Simulation summary

r2SCAN meta-GGA gives orthorhombic InGa2AlBi2Sb2 (Fmm2) a formation energy from the elements of -0.12 eV per atom.

r2SCAN meta-GGA predicts that cubic Ta3NbTc4 (Im-3m) has a formation energy from the elements of -0.54 eV per atom.

r²SCAN+rVV10 gives rhombohedral PtSnS3 (R-3) a formation energy from the elements of -0.33 eV per atom.

r2SCAN meta-GGA predicts that CuAlGe2P4 (I-4) has a formation energy from the elements of -0.30 eV per atom.

r2SCAN meta-GGA gives monoclinic Ta3Mo3N4 (Cm) a formation energy from the elements of -0.87 eV per atom.

r2SCAN meta-GGA gives orthorhombic Pd5Cu2Ga (Pbam) a formation energy from the elements of -0.33 eV per atom.

r2SCAN meta-GGA gives orthorhombic PtSi (Pnma) a formation energy from the elements of -0.69 eV per atom. In the lab, it shows a formation enthalpy of -120 kJ/mol (298.15 K).

r2SCAN meta-GGA gives alpha-PbO2-type SnO2 (Pbcn) a formation energy from the elements of -1.85 eV per atom. In the lab, SnO2 (rutile, P42/mnm) shows a formation enthalpy of -138.8 kcal/mol.